DFT results

formula  space group  case  method  theoretical band gap Eg [eV]  experiment
C4 Sn1  R3m  -  DFT-PBE  0.00  -
perite (PbBiO2Cl)  -  +6.75% shear strain between [010] and [001]  BLYP  2.27  PbBiO2Cl (Cmcm): optical gap 2.45 eV (at an unstated temperature, by diffuse reflectance, on a powder)
Nb1 O5 Ta1  P2/m  +1.5% biaxial strain in the (001) plane, other dimensions held  DFT-PBEsol  1.75  -
F8 Na3 Pa1  I4/mmm  +2.4% uniaxial strain along [001], other dimensions held  DFT-PBEsol  4.40  -
Ge1 O2 Sn1  P4/nmm  -  HSE06@PBE  1.54  -
Br3 Cs2 Ge2 I3  Pmmm  at 0.5 GPa  HSE06@PBE  1.02  -
Al1 O6 Ta1 Ti1  P42nm  -  DFT-HSE06  3.54  -
Ge1 O6 Zr2  C2  +1.5% uniaxial strain along [001]  GW (G₀W₀@PBE)  6.47  -
Se4 Sn1 Zr1  -  sheet  DFT-HSE06  0.36  -
spinel Sn3N4  Fd-3m  -  HSE06@PBE  1.21  band gap 1.6 eV (powder, soft X-ray absorption and emission spectroscopy)
simple cubic Bi  -  at 0.5 GPa  DFT-PBE  0.00  Bi (phase not stated): band gap 0.8 eV (monolayer, planar honeycomb bonded to SiC(0001), topologically nontrivial gap)
Ge1 O4 Si1  Cmmm  -1.2% uniaxial strain along [001]  SCAN  3.85  -
Cd1 Mg1  Pm-3m  -  DFT-r2SCAN  0.00  -
Ge1 Ni2 Si1  Pmc21  -0.75% uniaxial strain along [010]  DFT-PBEsol  0.00  -
In2 S1 Se1  P-3m1  P3m1 order with 0% unlike pairs  HSE06@PBE  1.21  -
C2 Ge1 Si2 Sn1  P3m1  +0.8% uniaxial strain along [11-20]  DFT-r2SCAN  0.00  -